Calculated properties

With optB86b-vdW, we obtain for As2TeSeS (Cc) a formation energy from the elements of -0.02 eV/atom.
Calculations on MgAlBO4 (Pnma) with r2SCAN yield a net magnetization of 0.00 μB per atom.
Calculations on Al2B (P-6m2) with r2SCAN yield a V/N of 16.0 Å³ per atom.
Calculations on Mo3N4 (P-31m) with r2SCAN yield a calculated band-gap energy of 0.00 eV.
With r2SCAN, we obtain for ZnSi2O5 (P6/mmm) a D_calc of 2.44 g/cm3, a formation energy ΔEcp relative to the most competing phases of 283 meV atom⁻¹ and an atomisation energy per atom of 5.53 eV/atom.
Calculations on Mo2Cr2Te5 (P-1) with r2SCAN+rVV10 yield a D_calc of 7.05 g/cm3, a formation energy ΔEcp relative to the most competing phases of 38 meV atom⁻¹, an atomisation energy per atom of 3.89 eV/atom and a DOS(EF) of 0.37 per eV per atom.
Calculations on ZrAl6Sr7O18 (R-3) with r2SCAN yield a formation energy from the elements of -3.27 eV/atom.
Calculations on VNb4N6 (P-31m) with r2SCAN yield a formation energy from the elements of -1.25 eV/atom.
Calculations on TiCu3Ca4O9 (Ima2) with r2SCAN+U yield a net magnetization of 0.00 μB per atom.
Calculations on ReOsBaNaO6 (F-43m) with HSE06 yield a formation energy from the elements of -1.69 eV/atom.
With HSE06, we obtain for Al2O3 (Pbcn) a calculated band-gap energy of 7.50 eV. When Al2O3 (hR10, R-3c) is measured, the band gap is 8.7 eV (ceramic, >99% purity).
Calculations on GaFe (P4/mmm) with r2SCAN yield an E(lowest collinear) − E(spin spiral) of 0.0 meV per magnetic atom, a spin-spiral rotation angle per unit length of 0 ° per nm, a spin-spiral turn angle between the closest neighbors that turn, measured from collinear alignment of 0.00 degrees and a portion of the energy cost of twisting the magnetic order offset by frustrated couplings of 55 %.
With r2SCAN+U, we obtain for V2RuO6 (P4_2/mnm) a formation energy from the elements of -2.05 eV/atom.
Calculations on Mn2MgC (P6_3/mmc) with r2SCAN yield a G of 73 GPa and a Young's modulus (Y) of 177 GPa.
Calculations on La2Pt5Bi (P-3m1) with r2SCAN yield a compression modulus of 73 GPa.
Calculations on ScMnInBi3 (P4/nmm) with r2SCAN+rVV10 yield a net magnetization of 0.00 μB per atom.
With HSE06+D3, we obtain for V2IrO7 (C2/c) a net magnetization of 0.10 μB per atom.
Calculations on InCu5Se4 (P1) with r2SCAN+rVV10 yield a V/N of 19.6 Å³ per atom.
With r2SCAN, we obtain for MnMoC (Pmn2_1) a V/N of 11.6 Å³ per atom.
With r2SCAN+rVV10, we obtain for Bi2SbSe5 (P2/m) a D_calc of 6.65 g/cm3, a formation energy ΔEcp relative to the most competing phases of 27 meV atom⁻¹, an atomisation energy per atom of 3.01 eV/atom and a DOS(EF) of 0.04 per eV per atom.
Calculations on NbFeTe (F-43m) with r2SCAN yield a G of 51 GPa and a Young's modulus (Y) of 135 GPa.
With AFQMC on the volume (with the RPA's size correction), we obtain for MgBi2PbO8 (P-1) an equilibrium volume V0 from auxiliary-field QMC of 12.89 Å³ per atom, an AFQMC volume correction of -2.5 % and an AFQMC bulk modulus of 137 GPa.
Calculations on Ag4(SeO3)Se (P213) with HSE06 yield a V/N of 18.4 Å³ per atom.
Calculations on Cs20P6SI14 (P-3) with r2SCAN yield a formation energy from the elements of -1.40 eV/atom.
Calculations on Sc2Mg2Te5 (C2/m) with r2SCAN+rVV10 yield a V/N of 28.2 Å³ per atom.
With r2SCAN, we obtain for rock-salt CrN (Fm-3m) a compression modulus of 267 GPa. In experiments on it, the bulk modulus is 257 GPa (powder, 300 K, synchrotron X-ray diffraction in a large-volume press).
With r2SCAN+rVV10, we obtain for B14Se5 (Cmcm) a compression modulus of 90 GPa.
With r2SCAN, we obtain for CrAgIn8 (R-3m) a D_calc of 6.44 g/cm3, a formation energy ΔEcp relative to the most competing phases of 187 meV atom⁻¹, an atomisation energy per atom of 2.39 eV/atom and a DOS(EF) of 0.35 per eV per atom.
With vdW-DF3-opt2, we obtain for CuAgSb2Te2S2 (Cmc2_1) a V/N of 24.6 Å³ per atom.
With r2SCAN, we obtain for PbSi6 (Cmcm) a net magnetization of 0.00 μB per atom.
Calculations on MoYSbO7 (P2/c) with r2SCAN+rVV10 yield a D_calc of 4.57 g/cm3, a formation energy ΔEcp relative to the most competing phases of 44 meV atom⁻¹ and an atomisation energy per atom of 5.72 eV/atom.
Calculations on AlFeSc (Imma) with PBEsol yield a maximum local moment m_max of 1.56 Bohr magnetons, a magnetization of 0.32 T, an absolute spin polarisation at the Fermi level of 25 % and a ferromagnetic stabilization energy relative to the lowest competing magnetic order of 22 meV per magnetic atom.